DFT results

trigonal MoVS₄ (space group P-3m1, no. 164) was studied in PBE+D3(BJ), where its cell length a equals 3.144 Å and its lattice constant c equals 23.65 Å.
orthorhombic AlIn₂GaSe₄ (space group I222, no. 23) was studied in PBEsol, where its V/N equals 24 A^3/atom.
A sheet of BiInTe3 (space group C2/m) (1 layer) was studied in LDA (remark: doubtful: it includes the strain energy of another functional's geometry), where its cleaving energy equals 0.3 J/m².
cubic RuSe₂ (space group Pa-3, no. 205) was studied in PET-MAD-S 1.6 (machine-learned potential), where its V/N equals 18 A^3/atom. Experiment gives RuSe2 (Pa-3) a volume of 17.41 Å³/atom (diffraction).
A neutral Cd vacancy (VCd) in rhombohedral CdHgS₂ (space group R3m, no. 160) (28-atom simulation cell, with respect to the elemental phases) was studied in PBEsol, where its formation energy equals 3.6 eV.
Within LDA, the (11-20) surface of Cd2SSe (space group P3m1) (6.3 Å film) is found to have an ionization energy of 6.1 eV.
The (110) surface plane of cubic Ti (space group Fm-3m, no. 225) (11.5 Å thick) was studied in PBE, where its DOS within ~0.2 eV of E_F equals 1.557 states/eV per atom.
A neutral F vacancy (VF) in tetragonal Na₃PaF₈ (space group I4/mmm, no. 139) (24-atom simulation cell, with respect to the elemental phases) was studied in SevenNet-l3i5 (machine-learned potential), where its formation energy equals 4.2 eV.
Within PBE, a thin film exposing the (0001) face of Fe₃Co₂ (~8 Å thick ({111} of the parent cubic lattice), outermost Co replaced by Ni) is found to have a DOS within ~0.2 eV of E_F of 0.876 states/eV per atom, a spin polarisation in the vicinity of the Fermi level of -62.46 % and a maximum spin magnetic moment on a single atom of 2.757 μ_B.
Within PET-OMAD-S (machine-learned potential), tetragonal CdInGaSe₄ (space group I-4, no. 82) is found to have a bulk modulus K of 32 GPa.
Within PBEsol, a neutral Ga vacancy (VGa) (site 3 of 4) in rhombohedral Ga₄AsSb₃ (space group R3m, no. 160) (32-atom simulation cell) is found to have an average outward relaxation of the first-neighbor shell around the defect of -0.362 Å and a displacement d_max of the most displaced host atom of 0.400 Å.
The (110) surface plane of monoclinic TiTaSi₄ (space group C2/m, no. 12) (6.8 Å thick) was studied in PBEsol, where its average distance from each atom to its closest neighbor equals 2.475 Å, its height difference between the highest and lowest nuclei in the film equals 5.720 Å and its smallest interatomic separation equals 2.389 Å.
Within MACE-MPA-0 (machine-learned potential), cubic Li₈Ag₄BiSb₃ (space group P-43m, no. 215) (remark: doubtful: the cell and its end members may not have kept one structure) is found to have an enthalpy of mixing ΔH_mix from the F-43m end members Li₂AgBi and Li₂AgSb of 3.042 meV/atom.
trigonal In₂AlSbAs₂ (space group P3m1, no. 156) was studied in HSE06, where its calculated E_g equals 0.2 eV.
Within SevenNet-l3i5 (machine-learned potential), a neutral Rb-on-K antisite in RbKBrI (space group R3m) (28-atom cell, from the pure elements) is found to have a formation energy of 0.0 eV.
The (100) surface plane of orthorhombic Ba₂CdAs₂ (space group Cmc2₁, no. 36) (6.8 Å thick) was studied in r2SCAN (remark: doubtful: it includes the strain energy of another functional's geometry), where its surface energy per unit area equals 0.8 J/m².